Within r²SCAN, Ag1 Au2 Mn1 [I-4m2, tetragonal] is found to have a lattice parameter along the a axis of 4.033 Å, a cell parameter along the c axis of 8.307 Å, a density ρ of 13.68 g/cm3, an avg. NN distance r<sub>NN</sub> of 2.852 Å and a smallest interatomic separation of 2.852 Å.
Se substituting for P (next to 2 Al and 2 In) in InAl2P2Sb [Cm] (25% Se) was studied in r²SCAN, where its lattice parameter along the a axis equals 13.51 Å, its lattice parameter b equals 4.212 Å, its cell parameter along the c axis equals 5.918 Å, its average nearest-neighbor distance at the 4-coordinate dopant site equals 2.637 Å and its volumetric strain based on volume per atom equals 3.055 %.
Within r²SCAN, Ca substituting for Zn in Cu2ZnSnS4 [I-42m] (1 in 4) is found to have a lattice parameter along the a axis of 5.494 Å, a cell parameter along the c axis of 10.82 Å, an average nearest-neighbor distance at the 4-coordinate dopant site of 2.640 Å and a volumetric strain based on volume per atom of 3.100 %.
Within r²SCAN, As substituting for Pb (5-fold site) in Cs3NaPb4 [P21/m] (1 in 16) is found to have a lattice parameter along the a axis of 7.385 Å, a lattice parameter b of 10.96 Å, a cell parameter along the c axis of 9.521 Å, an average nearest-neighbor distance at the 5-coordinate dopant site of 3.171 Å and a volumetric strain based on volume per atom of -2.188 %.
Within r²SCAN, substitutional copper on the rhodium site in Ga3 Rh2 Sr2 [C2/m, monoclinic] (on 1 of 8 sublattice sites) (remark: doubtful: the cells may differ in a second way, such as a distortion that only some of them made, so their differences needn't come from the stated change) is found to have a lattice parameter along the a axis of 11.18 Å, a lattice parameter b of 3.975 Å and a cell parameter along the c axis of 7.689 Å.
Ga3 Pd1 Sr3 [P-1, triclinic] was studied in r²SCAN, where its lattice parameter along the a axis equals 4.438 Å, its lattice parameter b equals 6.313 Å and its cell parameter along the c axis equals 14.89 Å.
Within r²SCAN, Ag2 Al1 Pd2 [I4/mmm, tetragonal] is found to have a lattice parameter along the a axis of 2.910 Å, a cell parameter along the c axis of 18.32 Å, a density ρ of 9.755 g/cm3, an avg. NN distance r<sub>NN</sub> of 2.695 Å and a smallest interatomic separation of 2.571 Å.
Within r²SCAN, Ir1 Ru3 [Pmmn, orthorhombic] is found to have a lattice parameter along the a axis of 4.293 Å, a lattice parameter b of 5.431 Å, a cell parameter along the c axis of 4.708 Å, a density ρ of 14.99 g/cm3, an avg. NN distance r<sub>NN</sub> of 2.656 Å and a smallest interatomic separation of 2.653 Å.
Within r²SCAN, α-cadmium diphosphide is found to have a lattice parameter along the a axis of 9.936 Å, a lattice parameter b of 5.434 Å and a cell parameter along the c axis of 5.197 Å. Experimentally, it has a = 9.9, b = 5.408, c = 5.171 Å (diffraction, on the paper's own axes).
Within HSE, beryllium diphosphide (BeP<sub>2</sub>) [P2<sub>1</sub>/c, monoclinic] is found to have a lattice parameter along the a axis of 8.174 Å, a lattice parameter b of 6.868 Å, a cell parameter along the c axis of 7.062 Å, a density ρ of 2.435 g/cm3, an avg. NN distance r<sub>NN</sub> of 2.144 Å and an interaxial angle β in the conventional cell of 102.5 °. Experiment gives BeP2 (phase not stated) a density of 2.49 g/cm³.
Within r²SCAN, CaMo6Te6 [P-6] is found to have a lattice parameter along the a axis of 9.235 Å and a cell parameter along the c axis of 4.589 Å.
Within r²SCAN, Ac1 N4 P1 Zn2 [I-42m, tetragonal] is found to have a lattice parameter along the a axis of 5.306 Å and a cell parameter along the c axis of 7.093 Å.